DFT results

At the HSE level, orthorhombic Pb2FeTaO6 (Pmm2) (remark: not the ground state) shows a largest spin moment on one atom of 4.224 μB. Experiment gives Pb2FeTaO6 (alloy, R3m) an ordered moment of 3.08 μB (for Fe, 10 K, neutron powder diffraction). According to GGA-PBEsol, scheelite-type SmAsO4 has a largest spin moment on one atom of 4.960 μB. At the MS1 level, Pb2FeAsO6 (Fm-3m) (remark: not the ground state) shows a largest spin moment on one atom of 4.095 μB. At the M05-2X level, orthorhombic GdCN2F (Cmcm) shows a largest spin moment on one atom of 6.986 μB. At the GGA-PBEsol level, CaNiO (P42/mmc) (on the lattice of CaNiN) shows a largest spin moment on one atom of 0.000 μB, a Poisson's ratio (Hill average) of 0.295, a longitudinal speed of sound in a polycrystal of 6.269 km/s, a transverse speed of sound in a polycrystal of 3.381 km/s and an elastic Debye temperature of 462.7 K. At the HSE level, Ca2MnO3 (Immm) shows a largest spin moment on one atom of 4.548 μB and a median energy of the optical transitions of 10.80 eV. At the HISS level, half-Heusler ErNiBi shows a largest spin moment on one atom of 3.020 μB. According to PBEsol+SOC, cubic Tl2NaSmCl6 (Fm-3m) has a largest spin moment on one atom of 4.966 μB and a largest orbital moment on one atom, in size of 2.429 μB. According to HSE, monoclinic Na2AuCoO4 (Pm) has a largest spin moment on one atom of 1.786 μB. According to GGA-PBEsol, orthorhombic Mg3MnO4 (Cmmm) (on the lattice of Mg3CuO4) has a largest spin moment on one atom of 4.172 μB. At the AM05 level, cubic LiMgCoPb (F-43m) (remark: doubtful) shows a largest spin moment on one atom of 0.187 μB. At the HSE level, rhombohedral DyAgSe2 (R-3m) shows a largest spin moment on one atom of 4.821 μB. At the MS1 level, orthorhombic U3O8 (Cmmm) (+2.25% biaxial strain in the (010) plane) shows a largest spin moment on one atom of 0.988 μB, an energy relative to the unstrained cell of 13.31 meV/atom and a mean in-plane stress, positive in tension of 6.890 GPa. According to HSE, tetragonal MnC4N6 (P4_2/mnm) (remark: not the ground state) has a largest spin moment on one atom of 4.540 μB. In the lab, MnC4N6 (Pnnm) shows an ordered moment of 4.61 μB (for Mn, neutron powder diffraction). According to HSE, monoclinic MgCd2Ni2O5 (Cm) has a largest spin moment on one atom of 1.711 μB. According to PBEsol+U, orthorhombic Rb2FeO4 (Cmcm) (spins ferromagnetic) has a largest spin moment on one atom of 1.457 μB. According to HSE, rhombohedral TlAgMnSnCl6 (R3) has a largest spin moment on one atom of 4.565 μB and a median energy of the optical transitions of 8.121 eV. According to BEEF-vdW, monoclinic Y5Mo2O12 (C2/m) has a largest spin moment on one atom of 0.325 μB. According to r²SCAN+rVV10, CrPtF6 (P-31c) has a largest spin moment on one atom of 2.572 μB. At the TASK level, trigonal MoSbF6 (P-3) (remark: not the ground state) shows a largest spin moment on one atom of 2.728 μB. At the HSE level, monoclinic Ba2LaIrO6 (C2/m) (-1% biaxial strain in the (001) plane) shows a largest spin moment on one atom of 1.292 μB. According to HISS, hexagonal KErS2 (P6_3/mmc) has a largest spin moment on one atom of 2.996 μB. According to mBJ, tetragonal CsK2RhO2 (I4/mmm) (+3% biaxial strain in the (001) plane) has a largest spin moment on one atom of 1.436 μB. At the r²SCAN level, TiMnO3 (R3c) (-2.4% biaxial strain in the (0001) plane) shows a largest spin moment on one atom of 4.375 μB and a mean in-plane stress, positive in tension of -8.607 GPa. When unstrained TiMnO3 (R3c) is measured, the ordered moment is 3.9 μB (for Mn, 2 K, neutron diffraction). At the GGA-PBEsol level, tetragonal GdAgSe2 (I4_1md) (at 3 GPa) shows a largest spin moment on one atom of 6.733 μB. According to r²SCAN+SOC, trigonal NaCrSe2 (P-3m1) (at 4.5 GPa) has a largest spin moment on one atom of 3.084 μB and a largest orbital moment on one atom, in size of 0.005 μB. Experimentally, NaCrSe2 (R-3m) at ambient pressure has an ordered moment of 2.36 μB (for Cr, powder neutron diffraction). At the HSE level, monoclinic MnTiVO4 (Cm) shows a largest spin moment on one atom of 4.472 μB. According to mTASK, tetragonal BaYbFe4O7 (I-4) (remark: 4f moments left out) has a largest spin moment on one atom of 3.962 μB. According to OFR2, UV2O6 (C2/m) has a largest spin moment on one atom of 1.357 μB. At the HSE level, monoclinic Mn3AlTe6 (Pm) shows a largest spin moment on one atom of 4.189 μB. At the mBEEF level, rhombohedral SrCrF6 (R-3m) shows a largest spin moment on one atom of 2.066 μB. According to r²SCAN+rVV10, FeBr3 (R-3) (at 0.5 GPa) has a largest spin moment on one atom of 3.942 μB. Experimentally, FeBr3 (R-3) at ambient pressure has an ordered moment of 4.9 μB (single crystal, for Fe, 4.8 K, single-crystal neutron diffraction).